crystal	symmetry	system	functional	volume [Å³/atom]	lab value
Sn$_{3}$ZrS$_{7}$Se	P3m1	-	r2SCAN+rVV10+SOC	23.4	-
ZnAg$_{2}$SiO$_{4}$	I-42m	-	r2SCAN+rVV10	12.6	ZnAg2SiO4 (Pc): volume 12.98 Å³/atom (diffraction)
Ta2HfC2Si	I4mm	-	DFT (r2SCAN)	14.5	-
Li$_{3}$BN$_{2}$	P4$_{2}$/mnm	-	PET-OMat-S (machine-learned potential)	9.4	volume 9.45 Å³/atom (diffraction)
AlB$_{2}$N$_{3}$	Imm2	pressurized to 4 GPa	BEEF-vdW	7.3	-
NaGaIn2Cl6	R-3	-	PET-MAD-S 1.6 (machine-learned potential)	26.1	-
W$_{4}$Ta	R-3m	(11-20) plane strained biaxially by +2%	HISS	16.4	-
MgCaO2	R-3m	-1.6% biaxial strain in the (0001) plane	DFT-PBEsol	11.1	-
Na2ThSnS4	P2/m	-	r2SCAN+SOC	24.6	-
Cu3C	P6322	-	DFT-PBEsol	10.7	-
ordered Ge$_{0.25}$Sn$_{0.75}$O$_{2}$	Pmmm	-	PET-OMat-S (machine-learned potential)	11.9	-
Rh	P6$_{3}$/mmc	-	hybrid DFT (HSE06)	13.5	Rh (Fm-3m): volume 13.75 Å³/atom (diffraction)